Simulation summary

C20Br14N4 [P-1], at 3 GPa | HSE06+D3 | theoretical Eg^dir 1.938 eV
Ba2Sr4N3H3 [C2/m], +1.5% biaxial strain in the (010) plane | r2SCAN+rVV10 | theoretical Eg^dir 1.977 eV
Pb4SSeTe2 [P4/mmm] | SCAN | theoretical Eg^dir 0.261 eV
Mg2Zn3S2Se3 [Imm2], -1% biaxial strain in the (010) plane | vdW-DF2 | theoretical Eg^dir 1.962 eV
La2YLi3O6 [C2/m] | PBEsol | theoretical Eg^dir 3.338 eV
ferroelectric lithium tantalate [R3c], +3.38% shear strain between [0001] and [11-20] | HSE06 | theoretical Eg^dir 5.328 eV | energy relative to the unstrained structure 3.739 meV atom⁻¹ | shearing stress 3.363 GPa; vs measured: unstrained LiTaO3 (R3c): smallest direct gap = 4.9 eV (298 K)
stannane (SnH4) [C2/c] | HSE06+D3(BJ) | theoretical Eg^dir 6.441 eV
In3PAs2 [I-4m2] | PBE0 | theoretical Eg^dir 1.013 eV; vs measured: In3PAs2 (alloy, F-43m): band gap = 0.7 eV (0 K, transmission edge and photoluminescence)